Calculated properties

Task: estimate the DFT (PBEsol) result for Cu4In4S3Se5 (Imm2).
Answer: atomic volume 22.8 Å³/atom

Q: What does PET-OMAD-S (machine-learned potential) give for InGa5N3PAs2 (Cm)?
A: The atomic volume is 17.0 Å³/atom.

Task: estimate the rigid-ion Morse (force field) result for Zr2GeSiO8 (C2) (remark: doubtful).
Answer: atomic volume 25.5 Å³/atom

Q: What does DFT (PBEsol) give for TiPtAu7 (Imm2)?
A: The atomic volume is 16.6 Å³/atom.

Task: estimate the PET-OMat-S (machine-learned potential) result for InNa2Se4Y (P2/m).
Answer: atomic volume 25.6 Å³/atom

Task: estimate the DFT (PBEsol) result for Hf8Al3GaN4 (R-3m).
Answer: atomic volume 15.3 Å³/atom

Task: estimate the rev-vdW-DF2 result for Hf2S4Se2Sn (Cm).
Answer: atomic volume 23.7 Å³/atom

Task: estimate the rVV10 result for TiVSn2S8 (P2/m).
Answer: atomic volume 21.3 Å³/atom

Q: What does MACE-MPA-0 (machine-learned potential) give for BaCuSbSe3 (P2_1/m)?
A: The atomic volume is 28.3 Å³/atom.

Q: What does DFT (r2SCAN) give for Co2Ni3PtV2 (I4mm)?
A: The atomic volume is 11.8 Å³/atom.

Task: estimate the PET-OMat-S (machine-learned potential) result for PdPtRhTi (P-1).
Answer: atomic volume 14.8 Å³/atom

Q: What does DFT (PBEsol) give for Al4AsCu2PSe4 (C222) (remark: doubtful: it relaxed to a cell whose proportions differ from the given one's by over 8%)?
A: The atomic volume is 21.5 Å³/atom.

Q: What does r2SCAN+D3(BJ)-ATM give for Ac2AsLi6P3 (Cm)?
A: The atomic volume is 19.1 Å³/atom.

Task: estimate the hybrid DFT (HSE06) result for Fe2O9SnSr3 (P-3m1).
Answer: atomic volume 12.0 Å³/atom

Task: estimate the DFT (PBEsol) result for AlHf4P (P4/mcc).
Answer: atomic volume 18.4 Å³/atom

Task: estimate the SCAN0 result for Mg2SeTe (I-42d).
Answer: atomic volume 29.2 Å³/atom

Q: What does DFT (r2SCAN) give for B4NbSr (Cmmm)?
A: The atomic volume is 11.2 Å³/atom.

Task: estimate the PET-OMat-S (machine-learned potential) result for HfS4Zr7 (Cm).
Answer: atomic volume 20.3 Å³/atom

Task: estimate the DFT (PBEsol) result for AgIn2PSe2 (I-4m2).
Answer: atomic volume 26.7 Å³/atom

Task: estimate the DFT (PBEsol) result for Ge3Ni6Sc4Sn (Pm).
Answer: atomic volume 15.0 Å³/atom

Task: estimate the DFT (PBEsol) result for Bi2In3La (C2/c).
Answer: atomic volume 28.0 Å³/atom

Q: What does hybrid DFT (HSE06) give for AlNi2 (Pnma)?
A: The atomic volume is 11.2 Å³/atom.

Task: estimate the PET-OMat-S (machine-learned potential) result for LuO4W (P2/c).
Answer: atomic volume 12.2 Å³/atom

Q: What does MS1 give for Bi2GaHf6 (P-62m)?
A: The atomic volume is 21.6 Å³/atom.

Task: estimate the DFT (PBEsol) result for Ga2HfZr (I4_1md).
Answer: atomic volume 18.4 Å³/atom

Task: estimate the DFT (r2SCAN) result for strontium sulfide (P6_3/mmc).
Answer: atomic volume 27.7 Å³/atom
In experiments on SrS (Fm-3m), the volume is 27.26 Å³/atom (diffraction).

Q: What does DFT (PBEsol) give for SnSi3 (P1)?
A: The atomic volume is 20.6 Å³/atom.

Task: estimate the TPSS result for BeCdSnPbAs4 (I-4).
Answer: atomic volume 26.3 Å³/atom

Task: estimate the MEAM (force field) result for CSi4 (R-3m).
Answer: atomic volume 16.2 Å³/atom

Task: estimate the DFT (PBEsol) result for CsRbS4Sc2 (Pm).
Answer: atomic volume 24.3 Å³/atom

Task: estimate the DFT (PBEsol) result for AlAsGaP (P3m1).
Answer: atomic volume 21.5 Å³/atom

Task: estimate the BLYP result for Ba2FO3Y (P4/nmm).
Answer: atomic volume 19.8 Å³/atom